Computed values

When SnO2 (P3_221) is calculated with r²SCAN, the V/N is 17 A^3/atom. Experiment gives SnO2 (P42/mnm) a volume of 11.92 Å³/atom (diffraction).
We ran GGA-PBEsol on ordered Mg0.5Cd0.5SiP2 (I-4) and found that its V/N is 21 A^3/atom.
We ran r²SCAN on ordered Mg0.6Zn0.4Se (I-4m2) (+3% uniaxial strain along [110]) and found that its V/N is 25 A^3/atom.
We ran r²SCAN on VW2MoSi8 (P4/mmm) and found that its V/N is 13 A^3/atom.